[DFT (r2SCAN)] Lu2Pd2In, (100) film, thickness: approx. 8 Å, indexing: ordered cell, substitution: Sc for outermost Lu: computed band gap Eg = 0.0 eV
[DFT (r2SCAN)] ordered ReSi0.5Ge0.5(100) surface (space group P21), d_slab = 9.6 Å: computed band gap Eg = 0.0 eV
[DFT (PBE)] Mg2WMoO8 (space group C2): computed band gap Eg = 3.4 eV
[revPBE+D3(BJ)] silver antimony telluride(11-20) surface (space group R-3m), d_slab = 6.5 Å: computed band gap Eg = 0.0 eV [expt.: bulk AgSbTe2 (rocksalt, Fm-3m): band gap 0.01 eV]
[DFT-LDA] α-GeSe (space group Pnma), sheet, 1 layer: computed band gap Eg = 1.1 eV [expt.: GeSe (Pnma): band gap 1.26 eV (nanostructure, 4 layers, diffuse reflectance)]
[PBEsol+D3] ordered Si1.5Ge1.5N4 (space group R-3m): computed band gap Eg = 1.5 eV
[PW91] Ni3Cu2Ag3Sn4 (space group P2/m): computed band gap Eg = 0.0 eV
[hybrid DFT (HSE06)] ordered W0.5Mo0.5Se2, sheet (remark: doubtful: the step to a band edge, which was taken from another method's bands, may not hold here): computed band gap Eg = 0.3 eV
[DFT (PBEsol)] FeCoB2(010) surface (space group Pmc21), d_slab = 11.8 Å: computed band gap Eg = 0.0 eV
[DFT (PBEsol)] stishovite (silicon dioxide) (space group P42/mnm), (101) face, d_slab = 4.5 Å: computed band gap Eg = 5.3 eV [expt.: bulk SiO2 (P42/mnm): optical gap 8.75 eV (single crystal, 290 K, optical absorption threshold)]
[hybrid DFT (HSE06)] Ba2S3(110) surface (space group I41md), d_slab = 6.2 Å: computed band gap Eg = 2.7 eV
[vdW-DF-cx] ordered Ge0.5Si0.5O2(110) surface (space group C2221), d_slab = 5.1 Å: computed band gap Eg = 4.2 eV
[r2SCAN+rVV10] NiZnSn8(100) surface (space group C222), d_slab = 12.9 Å: computed band gap Eg = 0.0 eV
[DFT (PBE)] CaBGeP, (100) film, thickness: approx. 8 Å, indexing: ordered cell, substitution: Zr for outermost Ge: computed band gap Eg = 0.3 eV
[HSE03] lonsdaleite germanium(0001) surface, H-capped slab of thickness 16.5 Å: computed band gap Eg = 0.5 eV
[DFT (r2SCAN)] cubic silver(I) oxide (space group Pn-3m): computed band gap Eg = 0.3 eV [expt.: band gap 1.34 eV (powder, UV-Vis diffuse reflectance)]